Calculated properties

Crystal  Space group  System  Functional  Remark  Result  observed
Na2TaNbO6  R3  -  SCAN  doubtful: it includes the strain energy of another functional's geometry  energy of formation -2.87 eV/atom  -
hexagonal WN  P-6m2, hexagonal  -  vdW-DF-C09  doubtful: it includes the strain energy of another functional's geometry  energy of formation -0.56 eV/atom  formation enthalpy = -24.5 kJ/mol (δ, WC-type, 298 K)
zinc-blende CdO(110) slab  -  5.4 Å slab  PBE+D3  -  surface energy 1.06 J/m2  CdO (Fm-3m): mean surface energy = 0.5 J/m² (rough surface enthalpy from heat of dissolution of powder, heat of solution calorimetry)
bcc Au(111) slab  -  3.7 Å slab  DFT (PBEsol)  -  mean distance to the nearest neighbour 2.678 Å; distance between the film's outermost nuclei 2.622 Å; shortest distance between two atoms 2.622 Å  -
NbMo3S7Se  P3m1, trigonal  neutral antisite Nb on the Mo sublattice (site 2 of 3), 36-site supercell  PBE+D3(BJ)  -  mean outward shift of the defect site's first shell of neighbours 0.033 Å; largest shift of a host atom 0.039 Å  -
FeCo3(111) slab  Pm-3m, cubic  4.0 Å slab  r2SCAN meta-GGA  -  mean distance to the nearest neighbour 2.406 Å; distance between the film's outermost nuclei 2.505 Å; shortest distance between two atoms 2.368 Å  -
Ni  Fm-3m  (111) surface, 4.0 Å film  PW91  -  surface energy 1.87 J/m2  Ni (Fm-3m): mean surface energy = 1.81 J/m² (at the melting point)
M'-LuTaO4  -  -  DFT (PBE)  doubtful: it includes the strain energy of another functional's geometry  energy of formation -3.28 eV/atom  -
As2S3  -  2D form  DFT (PBE)  -  calculated band gap 2.26 eV  -
SiO2(110) slab  I-4, tetragonal  18.8 Å slab  PBE0@PBE  -  calculated smallest direct gap 6.448 eV  bulk SiO2 (P42/mnm): optical gap = 8.75 eV (single crystal, 290 K, optical absorption threshold)
IrCoSi4  R-3m  (11-20) surface, 5.8 Å film  DFT (PBE)  -  surface energy 1.44 J/m2  -
TaTe2  P63/mmc  As substituting for Te, 1 in 16  SevenNet-0 (machine-learned potential)  doubtful: it includes the strain energy of another functional's geometry  substitution energy 0.16 eV  -
SnGeSSe  R3m  neutral S vacancy, 28-atom cell, from the pure elements  PET-MAD-S 1.6 (machine-learned potential)  doubtful: it relaxed to a cell whose proportions differ from the given one's by over 8%  defect formation energy 2.34 eV  -
Zn2CdS3  Cmc21  (100) surface, 5.9 Å film  DFT (PBEsol)  -  electron affinity 3.84 eV  -
purple plague (AuAl2)  -  (111) surface plane, 10.4 Å slab  DFT-LDA  -  work function 4.42 eV  -
collapsed tetragonal CaFe2As2  I4/mmm, tetragonal  neutral vacancy on the Ca sublattice, 25-site supercell  DFT (PBEsol)  -  density of states within about 0.4 eV of the Fermi level 0.677 states/eV per atom  -
YSc3InN5  Imm2, orthorhombic  -  MACE-MPA-0 (machine-learned potential)  -  shear modulus (Hill average) 125.8 GPa; Young's modulus (Hill average) 305.5 GPa; Poisson's ratio (Hill average) 0.214; longitudinal speed of sound in a polycrystal 7.970 km/s; transverse speed of sound in a polycrystal 4.805 km/s; elastic Debye temperature 682.4 K  -
Rh2O3(II)-type In2O3(010) slab  -  5.6 Å slab  DFT (PBE)  -  ionization energy 6.26 eV  In2O3 (Ia-3): ionisation energy = 8.15 eV
BaSrTiPbO6  Cm  -  SCAN  doubtful  hole mass (harmonic mean over directions) 2.180 m_e  -
SnGeO4(001) slab  I41/a, tetragonal  5.4 Å slab  MS2  -  ionization energy 7.98 eV  -
Ta2WMo2  I4mm, tetragonal  -  PET-OMAD-S (machine-learned potential)  -  bulk modulus 232 GPa  -
W  Im-3m  (111) surface, 21.1 Å film  DFT (PBE)  -  surface energy 3.54 J/m2  W (Im-3m): mean surface energy = 2.9 J/m² (crystal-vapour)
WMoAl10  P312, trigonal  -  PW91  -  density of states within about 0.4 eV of the Fermi level 0.193 states/eV per atom  -
In3GaSe4  Pm  -  PBE+D3(BJ)  -  volume 27.9 Å³/atom  -